First-principles data

Q: What does rev-vdW-DF2 give for the band of the symmetric Si-C stretch of CH3 bonded to Si (mixed with the motion of the slab's own bonds; rock of CH3 bonded to Si; one mode per cell) at the reacting site after the step O-H* + SiMe3(NMe2) → O-SiMe3* + HNMe2 on amorphous Al2O3 slab bearing 7.2 OH per square nanometer of surface (simulation cell of 1.1 nm²) (remark: one small patch, and a learned potential made the glass; the product may have lower forms)?
A: The mean bond distance of the stretching bonds is 1.884 Å.

Task: estimate the r2SCAN+rVV10 result for the band of the bend of SiH bonded to two Cl and Si (the higher in wavenumber of 2 such; one mode per cell) at the reacting site after the step SiH2Cl2(g) → SiHCl2* + H* (at the two atoms of one dimer (bare Si and bare Si)) on bare Si(001)-2×1 (simulation cell of 2.4 nm²) (remark: the product may have lower forms).
Answer: harmonic frequency ω 780 1/cm

Q: What does LC-ωPBE-D3(BJ)/SMD//B3LYP-D4 give for the aqueous cleavage of the Ta-N bond of TaO(OH)2-NHTaO(OH)2 (a cluster model of the oxidised surface of a nitride of Ta) by HO2⁻ (keeping its O-O bond) (extra explicit waters: 3, etchant: 1 M, path: new group binds to the metal first) (remark: this method missed its lab check; a lower path may exist; the metal has fewer neighbors than in many solids, so may react far more easily than its film; the metal may hold too few waters; ωB97M-V's barriers on metals are below measured ones; forms with a further bridge, which can be much lower, were left out)?
A: The ΔG‡ at 25 °C (maximum rise in G from the reactants or any prior on- or off-path minimum) is 56.8 kJ/mol and the log10 of the Eyring rate constant per bond (s⁻¹) at 25 °C and 1 M etchant is 2.8.

Task: estimate the rev-vdW-DF2 with HSE06 band edges result for interstitial Al in B-Nb2O5 (C2/c) (with the pure elements as reservoirs) (remark: a lower state may be missing; not checked against measurements).
Answer: ΔH_f (E_F = E_VBM + E_g/2) -6.33 eV and q minimizing the formation energy E_f(q) at E_F = E_g/2 above the VBM 3 e

Task: estimate the ωB97M-V with measured sublimation enthalpies and rev-vdW-DF2's formation energy of the solid result for the reaction Co(EtCp)2(g) + Si2H6(g) → CoSi2(s) + 2 cyclo[C(CHCH3)CHCHCHCH](g) + 4 H2(g) (remark: this method missed its lab check).
Answer: enthalpy of reaction at 298 K -0.29 eV

Q: What does B2GP-PLYP-D3(BJ)//ωB97X-D3(BJ) give for the gas-phase dissociative electron attachment e⁻ + RuI2(CO) → RuI(CO) + I⁻ (remark: not checked against measurements; a ground state's spin is unsure)?
A: The E_th (thermochemical, 0 K) is -0.39 eV.

Task: estimate the harmonic transition-state theory on rev-vdW-DF2 result for the reaction Ru(acac)3* → Ru(CH3C(O)CHC(CH2)O)(acac)2* + H* on Ru(0001) precovered with 5.0 O per nm² (1.59 nm² cell, acac: acetylacetonate) (remark: this method missed its lab check on clean surfaces' barriers; may be too fast, as any rise to the separated fragments isn't counted).
Answer: base-10 logarithm of the forward reaction rate constant in s⁻¹ at 200 °C 12.1, base-10 logarithm of the forward reaction rate constant in s⁻¹ at 300 °C 12.2 and base-10 logarithm of the forward reaction rate constant in s⁻¹ at 400 °C 12.2

Task: estimate the PBE0-D3(BJ) result for the gas-phase reaction W(NEtMe)6 → WH(NEtMe)5 + MeN=CHMe.
Answer: magnitude of the imaginary vibrational frequency at the first-order saddle point 184 1/cm, transition-state C-H bond length (bond being broken) 1.316 Å, transition-state W-N bond length (bond being broken) 3.124 Å and W···H separation in the TS structure for the nascent bond 1.878 Å

Task: estimate the r²SCAN result for nickel monosilicide (Pmmn, no. 59) (cell chosen so that a < b).
Answer: unit-cell parameter a 2.9519 Å, unit-cell edge length b 3.2825 Å and unit-cell parameter c 4.6689 Å
As measured, it has a = 3.027 Å (powder XRD, on the paper's own axes).

Task: estimate the PBEsol on rescaled r2SCAN geometries result for a substrate-free layer, 0.62 nm thick, parallel to the (111) plane of copper (Fm-3m, no. 225) (slab of 3 atomic layers, ordered N adlayer (9 atoms/nm²) on the top surface).
Answer: density of states at the Fermi energy per conductor atom 0.412 states/(eV atom)

Task: estimate the r²SCAN result for interstitial F next to interstitial F in monoclinic HfO2 (P21/c) (charge -2) (remark: such values missed their lab check).
Answer: O 1s binding-energy shift from the defect-free crystal in the initial-state approximation (average of 2 atoms 1.3 Å from the defect center) -0.58 eV, O 1s binding-energy shift from the defect-free crystal in the initial-state approximation (average of 2 atoms 3.4 Å from the defect center) -0.53 eV, O 1s binding-energy shift from the defect-free crystal in the initial-state approximation (average of 2 atoms 5.1 Å from the defect center) -0.52 eV and O 1s binding-energy shift from the defect-free crystal in the initial-state approximation (average of 2 atoms 5.3 Å from the defect center) -0.69 eV

Task: estimate the optB88-vdW//rev-vdW-DF2 result for AlH(CH3)2Cl(a) → AlH(CH3)Cl(a) + CH3(a) at the Al-terminated Al3Ta(110) surface (remark: the same calculation in rev-vdW-DF2 missed its lab check).
Answer: E_a from the adsorbed reactant 0.75 eV

Q: What does optB88-vdW//rev-vdW-DF2 give for CHCC adsorbed on the Al/Ir-terminated IrAl(110) surface (remark: the same calculation in rev-vdW-DF2 missed its lab check)?
A: The formation energy with CH4(g) and H2(g) as reference states is 5.25 eV.

Q: What does scalar-relativistic r2SCAN give for the As–Re pair (neutral atoms, isolated) (lowest state identified, spin-unrestricted SCF)?
A: The ⟨S^2⟩ at 1.4 Å separation is 1.00, the ⟨S^2⟩ at 1.5 Å separation is 1.00, the ⟨S^2⟩ at 1.6 Å separation is 1.00, the ⟨S^2⟩ at 1.8 Å separation is 1.01, the ⟨S^2⟩ at 2 Å separation is 2.18 and the ⟨S^2⟩ at 2.2 Å separation is 2.57.

Task: estimate the r2SCAN+rVV10 result for the reaction P-O + H2 → P-H + H-O of one molecule with one P-O bond in Si28B6P4O75 glass (a borophosphosilicate with Si, B and P in the atomic proportions 14:3:2) (at one 1.56 Å bond picked for a low transition state, with the attacked P bonded to 4 O, and the leaving O to 1 P and 1 Si at an angle of 152° to the bond, at the transition state) (remark: the glass is a bond-switching model; other bonds change too; the highest of 3 saddles; the H passes by way of another atom; a higher saddle may lie on the way).
Answer: net atomic charge on the attacked P (Bader) 3.61 e, q_Bader(leaving O) -1.61 e, atoms-in-molecules (AIM) net charge of the molecule's attacking hydrogen -0.45 e and Bader charge of the transferred hydrogen 0.70 e

Task: estimate the r2SCAN+rVV10 result for the reaction Mo(CO)6 → Mo(CO)5* + CO* at a full inhibitor layer of C6H6 (bound by C6H6 → C6H5* + ½ H2; 2.6 per nm²) on bare Mo(110) (1.54 nm² cell) (remark: not checked against measurements; the inhibitors move aside, over an unknown barrier; the top may be a constrained point on the way into the layer).
Answer: TS energy relative to separated reactants 0.28 eV and inhibitor-induced shift in transition-state energy (inhibited minus uninhibited surface, each at its best site) 5.59 eV